PBE+D3(BJ) run on ordered GaSe₀.₇₅S₀.₂₅ (space group P3m1, #156) finished: mean atomic volume = 24 Å3/atom
GGA-PBEsol run on LaRh₃ (space group R3̄m, #166) finished: mean atomic volume = 18 Å3/atom; vs measured: volume = 18.06 Å³/atom (diffraction)
GGA-PBE run on La₂Co₃ (space group Cmce, #64), +1% strain applied along the [100] axis finished: mean atomic volume = 19 Å3/atom; vs measured: unstrained La2Co3 (Cmce): volume = 19.59 Å³/atom (diffraction)
PET-OMat-S (machine-learned potential) run on tungstic oxide (WO₃) (space group P4̄2₁m, #113), (001) plane strained biaxially by -1% (remark: doubtful) finished: mean atomic volume = 14 Å3/atom; vs measured: unstrained WO3 (P21/c): volume = 13.22 Å³/atom (diffraction)
GGA-PBE run on InGaNAs (space group R3m, #160) finished: mean atomic volume = 20 Å3/atom
r²SCAN run on B2 LaAg finished: mean atomic volume = 28 Å3/atom; vs measured: volume = 26.58 Å³/atom (diffraction)
GGA-PBEsol run on InGa₂AlSb₄ (space group R3m, #160) finished: mean atomic volume = 30 Å3/atom
RPBE run on BaLaFe₂O₆ (space group Fm3̄m, #225), in the ferromagnetic phase finished: mean atomic volume = 12 Å3/atom
GFN1-xTB (tight binding) run on Ti3HfCN3 (space group R3m), +4.5% biaxial strain in the (0001) plane finished: mean atomic volume = 10 Å3/atom
PW91 run on hcp Fe (space group P63/mmc), +1.5% uniaxial strain along [11-20] (remark: doubtful) finished: mean atomic volume = 10 Å3/atom; vs measured: unstrained Fe (Im-3m): volume = 11.78 Å³/atom (diffraction)
r²SCAN run on NbWCN (space group Pmma), -4.5% biaxial strain in the (001) plane finished: mean atomic volume = 10 Å3/atom
GGA-PBEsol run on KScHf₂O₆ (space group Amm2, #38) finished: mean atomic volume = 14 Å3/atom
DFT-LDA run on ordered Al₀.₅In₀.₅ (space group P4/mmm, #123), +4.5% strain applied along the [001] axis finished: mean atomic volume = 21 Å3/atom
PET-MAD-S 1.6 (machine-learned potential) run on InGaSe₃ (space group P6₃/mmc, #194) finished: mean atomic volume = 25 Å3/atom
GGA-PBEsol run on TiHf₂C₂N (space group I4mm, #107), -1.5% strain applied along the [110] axis finished: mean atomic volume = 11 Å3/atom
GGA-PBEsol run on RuNiAl₂ (space group P4/mmm, #123), (001) plane strained biaxially by +0.8% finished: mean atomic volume = 13 Å3/atom
GGA-PBE run on ordered Sc₀.₅Al₀.₅N (space group R3m, #160) finished: mean atomic volume = 13 Å3/atom
MACE-MPA-0 (machine-learned potential) run on ZrNbO₄ (space group C2/m, #12) finished: mean atomic volume = 14 Å3/atom
PET-OMat-S (machine-learned potential) run on Ge2Bi2STe4 (space group Cm) finished: mean atomic volume = 32 Å3/atom
GGA-PBEsol run on cubic BaMoO₃ finished: mean atomic volume = 13 Å3/atom
r²SCAN run on ordered Sn₀.₂₅Si₀.₂₅Ge₀.₅ (space group Cm, #8) finished: mean atomic volume = 25 Å3/atom
GGA-PBE run on perovskite lanthanum lutetium oxide finished: mean atomic volume = 15 Å3/atom
rSCAN run on tellurium (Te) (space group Pm3̄m, #221) finished: mean atomic volume = 32 Å3/atom; vs measured: Te (P3121): volume = 33.99 Å³/atom (diffraction)
GGA-PBE run on lutetium orthotantalate (LuTaO₄) (space group P4̄m2, #115), at a pressure of 10 GPa finished: mean atomic volume = 11 Å3/atom; vs measured: LuTaO4 (P2/c) at ambient pressure: volume = 11.92 Å³/atom (diffraction)